pyrite-type MgO2 | DFT (PBEsol) | bulk elastic modulus 139 GPa
L12 NbIr3, +2% uniaxial strain along [111] | r2SCAN meta-GGA | V/N 15.0 Å³ per atom [lab value: unstrained NbIr3 (Pm-3m): volume 14.72 Å³/atom (diffraction)]